With DFT (r2SCAN), we obtain for rhombohedral AlLiB2 (space group R3m, No. 160) a bulk modulus of 89 GPa. Calculations on hexagonal Yb3Si5 (space group P-62m, No. 189) with DFT (r2SCAN) yield a bulk modulus of 48 GPa. With DFT (r2SCAN), we obtain for Pd2Cu3Zn2 (space group R-3m) a bulk modulus of 152 GPa. Calculations on hexagonal PtNb2C (space group P6_3/mmc, No. 194) with DFT (r2SCAN) yield a bulk modulus of 244 GPa. Calculations on orthorhombic UCsO3I (space group Cmcm, No. 63) with DFT (r2SCAN) yield a bulk modulus of 24 GPa. With DFT-PBE, we obtain for cubic Ni2MgSb (space group Fm-3m, No. 225) a bulk modulus of 109 GPa. Calculations on orthorhombic NaOCN (sodium cyanate) (space group Pnma, No. 62) with DFT-PBE yield a bulk modulus of 24 GPa. Calculations on rhombohedral Cd2Pt5GdK (space group R-3m, No. 166) with DFT (r2SCAN) yield a bulk modulus of 126 GPa. With DFT (r2SCAN), we obtain for TiBeSi (space group Pnma) a bulk modulus of 145 GPa. With DFT (r2SCAN), we obtain for Li3NO4 (space group Pmn21) a bulk modulus of 81 GPa. Calculations on tetragonal NaYF4 (sodium yttrium tetrafluoride) (space group I4_1/amd, No. 141) with DFT (r2SCAN) yield a bulk modulus of 65 GPa. Calculations on rhombohedral InCd3KO5 (space group R3m, No. 160) with DFT (r2SCAN) yield a bulk modulus of 109 GPa. Calculations on SmGaSb2 (space group C2221) with DFT (r2SCAN) yield a bulk modulus of 66 GPa. Calculations on orthorhombic InCo2LuO6 (space group Pmc2_1, No. 26) with DFT (r2SCAN) yield a bulk modulus of 226 GPa. Calculations on Ir5Cu3 (space group P-6m2) with DFT (r2SCAN) yield a bulk modulus of 273 GPa. Calculations on monoclinic CdAuLaAs2 (space group P2/m, No. 10) with r2SCAN+rVV10 yield a bulk modulus of 69 GPa. Calculations on SrTiTeO6 (space group P312) with DFT (r2SCAN) yield a bulk modulus of 103 GPa. Experimentally, NiO (Fm-3m) has a bulk modulus of 170.4 GPa (rhombohedrally distorted rock salt, single crystal, single-crystal x-ray diffraction under pressure). Calculations on NiO (space group Fm-3m) with r2SCAN+U yield a bulk modulus of 213 GPa. With DFT (r2SCAN), we obtain for tetragonal Eu2SrBN3 (space group P4/mmm, No. 123) a bulk modulus of 77 GPa. Calculations on monoclinic Au2Hg3S4 (space group C2/c, No. 15) with r2SCAN+rVV10 yield a bulk modulus of 34 GPa. Calculations on WRu8Pt (space group Amm2) with DFT (r2SCAN) yield a bulk modulus of 335 GPa. With DFT (r2SCAN), we obtain for cubic Ir4PaGd (space group F-43m, No. 216) a bulk modulus of 231 GPa. With DFT (r2SCAN), we obtain for tetragonal Pb2Ba3O7 (space group I4/mmm, No. 139) a bulk modulus of 105 GPa. With DFT-PBE, we obtain for HoPt2Ge (space group Pnma) a bulk modulus of 138 GPa. Calculations on cubic AgIrMg2 (space group Fm-3m, No. 225) with DFT (r2SCAN) yield a bulk modulus of 111 GPa. In the lab, MoN2 (3-layer polytype, R3m) shows a bulk modulus of 77 GPa (powder, 300 K, synchrotron XRD in diamond-anvil cell). With DFT (r2SCAN), we obtain for hexagonal MoN2 (molybdenum dinitride) (space group P6_3/mmc, No. 194) a bulk modulus of 349 GPa. With DFT (r2SCAN), we obtain for tetragonal TlGd (space group P4/mmm, No. 123) a bulk modulus of 57 GPa. As measured, MgSiN2 (Pna21) has a bulk modulus of 184 GPa (powder). Calculations on orthorhombic magnesium silicon nitride with DFT-PBE yield a bulk modulus of 171 GPa. With DFT (r2SCAN), we obtain for trigonal CuLuSe2 (space group P3m1, No. 156) a bulk modulus of 71 GPa. Calculations on tetragonal MoTi5Sb2 (space group I4/mcm, No. 140) with DFT (r2SCAN) yield a bulk modulus of 125 GPa. Calculations on rhombohedral AuNi3Si6 (space group R-3m, No. 166) with DFT (r2SCAN) yield a bulk modulus of 165 GPa. Calculations on monoclinic Co2SiSe3 (space group P2_1, No. 4) with r2SCAN+rVV10 yield a bulk modulus of 132 GPa.